* CsGe in P-43n, #218: HSE06 calculated Eg 1.9 eV
* Cu3Sb3Sc2 in Imm2, #44: HSE06 calculated Eg 0.0 eV
* O3SbSc in R-3, #148: G0W0 with spin-orbit coupling calculated Eg 5.5 eV
* Zn2AsI in I-42d: an optimally tuned hybrid with spin-orbit coupling calculated Eg 2.5 eV
* silicon telluride in R3, #146: HSE06 calculated Eg 2.5 eV [experiment: Si2Te3 (P-31c): band gap = 2.2 eV]
* O6RbTe2 in Fd-3m, #227: HSE06 calculated Eg 0.0 eV
* As3B4Si in P-43m, #215: r2SCAN calculated Eg 0.0 eV
* Be2C3Hf2 in R-3m, #166: r2SCAN calculated Eg 0.0 eV
* tin telluride in P63mc, #186: HSEsol calculated Eg 0.2 eV [experiment: SnTe (rock salt, Fm-3m): band gap = 0.18 eV]
* CdMgP4Zn2 in P21, #4: HSE06 with spin-orbit coupling calculated Eg 1.4 eV
* Ag2AlBSe4 in I-4: HSE06 calculated Eg 2.4 eV
* Ag2MgTe2 in Fdd2, #43: DD-r²SCANH with spin-orbit coupling calculated Eg 1.6 eV